Simulation summary

[DFT (PBEsol)] TiTe4 in P4/mcc, no. 124: a = 6.440 angstrom, c-axis lattice parameter = 6.676 angstrom, density ρ = 6.695 g/cc, average nearest-neighbor distance = 2.846 angstrom, mean nearest-neighbour (NN) distance of titanium for a coordination number of 8 = 2.846 angstrom
[DFT (PBEsol)] CsScHgF6 in P312: elastic constant C13 = 16.17 GPa, elastic constant C33 = 23.15 GPa, elastic constant C44 = 9.03 GPa, Poisson's ratio from the Hill-averaged bulk and shear moduli = 0.357
[HSEsol] TaNi3 in P63/mmc, no. 194, Mo-on-Ta substitution (Mo_Ta), 1 of 6 replaced: D(E) averaged from about 0.4 eV below to about 0.4 eV above EF = 0.299 states/eV per atom
[HSEsol] Pd2Ni2Zn3 in R-3m, no. 166, (10-11) facet, 3.5 Å thick film: E_vac − EF = 4.25 eV
[EV93] akimotoite (magnesium metasilicate) in R-3, no. 148, Co-on-Mg substitution (Co_Mg), 1 of 8 replaced: calculated ε(lowest unoccupied) − ε(highest occupied) = 1.240 eV
[HSEsol] Zr3As2, (001)-oriented slab, approximately 10 Å thick, with Hf on the outermost Zr sites: D(E) averaged from about 0.2 eV below to about 0.2 eV above EF = 0.461 states/eV per atom
[PET-OMat-S (machine-learned potential)] Cs2AgInCl6 (cesium silver indium chloride) in I4/mmm, no. 139, Te-on-Cl substitution (Te_Cl), 1 of 18 replaced: substitution energy = 3.03 eV
[r2SCAN meta-GGA] shcherbinaite (vanadium(V) oxide), (1 0 0) facet, 3.5 Å thick film: ionisation energy = 8.03 eV
[vdW-DF-cx] C15 NbCr2, Ta-on-Cr substitution (Ta_Cr), 1 of 16 replaced (remark: doubtful: it includes the strain energy of another functional's geometry): substitution energy = 0.44 eV
[DFT (PBEsol)] Ti2CuH2 in I4/mmm, no. 139: elastic constant C33 = 169.6 GPa, elastic constant C44 = 46.51 GPa, Poisson's ratio from the Hill-averaged bulk and shear moduli = 0.415
[PET-OMat-S (machine-learned potential)] marcasite-type nickel diselenide, (0 0 1) facet, 5.4 Å thick film: surface energy = 0.40 J m⁻²
[GAM] Ba2AgAuO4 in P4/mmm, no. 123: mean atomic volume = 20.1 A^3/atom
[r2SCAN meta-GGA] Co4PdPt5Ni2 in P1, no. 1: E_form = -0.07 eV atom⁻¹
[DFT (PBEsol)] Ba4Cu2Au in C2/m: incompressibility = 20 GPa
[DFT (PBEsol)] V13Mo3 in Amm2, no. 38, neutral missing Mo atom (Va_Mo) (next to 3 Mo and 11 V), 32-atom cell, Mo-rich growth conditions: E_form = 3.08 eV
[MACE-MPA-0 (machine-learned potential)] TaTi2Sn2Se10 in P3m1, no. 156, neutral Se on the Sn site (Se_Sn) (site 2 of 2), 45-atom supercell, referenced to the pure elements (remark: doubtful: it includes the strain energy of another functional's geometry): E_form = 1.27 eV
[DFT (PBEsol)] K2N2Cl, (010)-oriented slab, roughly 8 angstroms thick, using the ordered phase's crystallographic axes, outermost potassium atoms replaced by sodium: average nearest-neighbor distance = 2.033 angstrom, thickness between the outermost atoms = 6.003 angstrom, shortest interatomic distance between a substituted site and the remainder of the film = 2.478 angstrom
[r2SCAN+SOC] In3Al2AsSb4 in C2, no. 5: hole effective mass mh* harmonically averaged over directions = 0.093 m_e
[TPSS] VInO3 in R3c, no. 161: D(E) averaged from about 0.4 eV below to about 0.4 eV above EF = 0.382 states/eV per atom, DOS spin polarization near EF = 98.62 %, highest spin moment of any atom = 1.805 Bohr magnetons
[DFT-LDA] CsCl-type ScZn: mean atomic volume = 17.3 A^3/atom; vs lab value: volume 18.80 Å³/atom (diffraction)
[HSE06 hybrid DFT] TaW in P4/nmm, no. 129, Pb-on-Ta substitution (Pb_Ta), 1 of 16 replaced: D(E) averaged from about 0.4 eV below to about 0.4 eV above EF = 0.565 states/eV per atom
[r2SCAN meta-GGA] VWCr2 in Fm-3m, no. 225, (1 1 0) facet, 4.2 Å thick film: calculated band-gap energy = 0.00 eV
[HSE06 hybrid DFT] GaAl3As2Sb2 in P3m1, no. 156, Cd-on-Ga substitution (Cd_Ga), 1 of 4 replaced: calculated width of the largest electronic gap close to EF = 0.555 eV, calculated ε(lowest unoccupied) − ε(highest occupied) = 0.000 eV
[DFT (PBEsol)] tolovkite (IrSbS) in P213, no. 198, (0 0 1) facet, 12.1 Å thick film: calculated band-gap energy = 0.37 eV
[DFT-LDA] GeTiTe3, P substituting for Te in a sheet, 1 in 24 (remark: doubtful): E_vac − EF = 4.81 eV
[r2SCAN meta-GGA] MnRhAs in P63mc, no. 186, (11-20) facet, 6.0 Å thick film: calculated band-gap energy = 0.00 eV
[HSE06@PBE] PbSnTe2 in Amm2, no. 38, ultrathin sheet, layer count 2 (remark: doubtful): electron affinity (EA) = 3.15 eV
[DFT (PBEsol)] B19 VPt: E_form = -0.58 eV atom⁻¹
[DFT (PBEsol)] Y3CuGa2Al3 in P-62m, no. 189, (10-10) facet, 17.9 Å thick film: surface energy = 1.42 J m⁻²
[SevenNet-l3i5 (machine-learned potential)] anatase-type TaNO: shear modulus (VRH average) = 55.04 GPa, Young's modulus (Voigt–Reuss–Hill average) = 152.0 GPa, elastic constant C11 = 434.7 GPa, elastic constant C12 = 130.7 GPa, elastic constant C13 = 161.4 GPa, elastic constant C33 = 225.7 GPa
[mBEEF] LiOsF6 in R-3, no. 148, (10-10) facet, 4.6 Å thick film: highest spin moment of any atom = 2.255 Bohr magnetons
[HSE06 hybrid DFT] CoNiCu4 in P3m1, (11-20) surface, 6.2 Å film: calculated band-gap energy = 0.00 eV